Calculated properties

SrMg2H6 [P4/mmm] by DFT-r2SCAN → density 2.07 g/cm^3, decomposition energy (negative if stable) 2 meV per atom, cohesive energy per atom 2.55 eV atom⁻¹
LiReO2F4 [P-421m, tetragonal] by HSE06+D3 → calculated minimum direct energy gap 5.18 eV, density 5.10 g/cm^3, decomposition energy (negative if stable) -21 meV per atom
Cu2P2Cl [P21/c, monoclinic] by r2SCAN+rVV10 → density 4.45 g/cm^3, decomposition energy (negative if stable) 1 meV per atom, cohesive energy per atom 3.69 eV atom⁻¹
2H-GaN (thickness 12 µm, doping 5e15 cm⁻³) by DFT-PBEsol → formation energy with respect to the binary compounds 0.0 meV per atom
AgTi2TaS6 [R-3, rhombohedral] by DFT-r2SCAN → average volume per atom 19.7 Å³ per atom
NaLiHf2Ge2 [P-4m2, tetragonal] by DFT-PBE → ΔEf -0.35 eV atom⁻¹
Co2TlP2 [I4/mmm], (001) surface by RPBE → RPBE ΔE_ads(*C) 4.76 eV
KNdBe4P4 [P-3m1, trigonal], (0001) slab by DFT-r2SCAN → γ_surf 0.64 J m-2
In4TiGe3O14 [P21] by DFT-r2SCAN → magnetization M 0.00 μ_B/atom
B2 TlCl, (110) slab by r2SCAN+rVV10 → semilocal ionization energy 5.69 eV, electron affinity (semilocal DFT) 3.32 eV
MoNi2P3 [P-6m2, hexagonal] by DFT-r2SCAN → ΔEf -0.55 eV atom⁻¹
RbYS2 [P-3m1, trigonal], (10-13) slab by r2SCAN+rVV10 → γ_surf 0.60 J m-2
ScGa2AlO6 [Pna21, orthorhombic] by DFT-r2SCAN → ΔEf -2.81 eV atom⁻¹
Zr-doped Ni Σ5(310) grain boundary by VASP (PBEsol) → segregation energy E_seg -1.99 eV per solute, grain boundary embrittling potency -0.900 eV per solute, segregation energy of the most weakly bound segregant -1.99 eV
Li2MgPt [Fm-3m, cubic] by DFT-PBE → average volume per atom 14.8 Å³ per atom
SrLa2S2F4 [I4/mmm, tetragonal] by DFT-r2SCAN → average volume per atom 18.1 Å³ per atom
EuFeF6 [R-3] by DFT-r2SCAN → average volume per atom 16.4 Å³ per atom
U2V2O11 [C2/m] by DFT-HSE06 → calculated band-gap energy 2.18 eV
1 µm layer of doped (1 × 10¹⁵/cm³) GaAs by VASP (mBJ) (remark: an upper limit) → log10(J_tunnel) at VBR -20 A/cm²
SiH2BrI by VASP (PBE-MBD) → lattice binding energy 46.3 kJ/mol, molar specific volume 74.0 cm³/mol, density 3.20 g/cm^3
ZnTe, doped with 10^19.4 cm⁻³ N, grown at 300 °C with anion share 0.31 by our DFT code (r2SCAN) → log10 of the p-type carrier density in 1/cm³ 17.73, common logarithm of the compensating charge per cubic centimetre 19.09, dopant supersaturation 0.920 eV
3R-GaSe by r2SCAN+D4 → average volume per atom 24.6 Å³ per atom; vs measured: GaSe (P63/mmc): volume 24.13 Å³/atom (diffraction)
Gd3Ni [Pnma, orthorhombic] by DFT-r2SCAN → ΔEf -0.16 eV atom⁻¹
AcIr4B4 [P-1, triclinic] by DFT-r2SCAN → density 13.81 g/cm^3, decomposition energy (negative if stable) -29 meV per atom, cohesive energy per atom 6.92 eV atom⁻¹, DOS at EF 0.25 per eV per atom
Li2Be3S4 [P-4m2, tetragonal], P substitutional on S by the study of a defect in HSE06 (on r2SCAN's structures) → depth of the defect donor level from the conduction band edge (HSE06 hybrid functional) 3.41 eV, defect acceptor ionization energy EA − EV calculated with HSE06 0.49 eV, depth of the deepest CTL from the closest band edge (HSE06 hybrid functional) 0.49 eV
LuRu2Ge2 [I4/mmm] by r2SCAN+rVV10 → ΔEf -0.64 eV atom⁻¹
strained Si (ε = +0.33%) with Al concentration 1×10¹⁵ cm⁻³ by VASP (r2SCAN) (remark: the next with an even envelope) → level spacing ΔE (ground to next level) 24.4 meV
Na2ThP2 [P-3m1, trigonal] by DFT-r2SCAN → ΔEf -1.05 eV atom⁻¹
sample of SnS with 10^20.4 Na and 10^20.5 Sb dopant atoms per cubic centimeter that was grown at 700 °C (anion share 1, hydrogen pressure 10^−2.5 bar) before annealing at 275 °C by HSE (33% exact exchange) (remark: hydrogen from H2 or its compound with the anion, whichever gives it the lower chemical potential) → acceptor depth 0.00140 eV
cubic perovskite KCaH3 by DFT-r2SCAN → ΔEf -0.48 eV atom⁻¹
CHA-type SiO2 by DD-r2SCANH → calculated band-gap energy 11.58 eV; vs measured: SiO2 (amorphous, fused silica): band gap 9.0 eV (298 K)
Cu3SnS4 [P-43m, cubic] by DFT-r2SCAN → density 4.73 g/cm^3, cohesive energy per atom 3.78 eV atom⁻¹, DOS at EF 0.501 per eV per atom; vs measured: Cu3SnS4 (kuramite, I-42m): density 4.56 g/cm³